Computed values

Calculations on NaSi (C2/c) with DFT-r2SCAN yield a cell volume per atom of 23.7 Å³ per atom. In experiments on it, the volume is 24.23 Å³/atom (293 K, diffraction). Calculations on Co3Ga2Zn (P6/mmm) with DFT-r2SCAN yield a cell volume per atom of 14.2 Å³ per atom.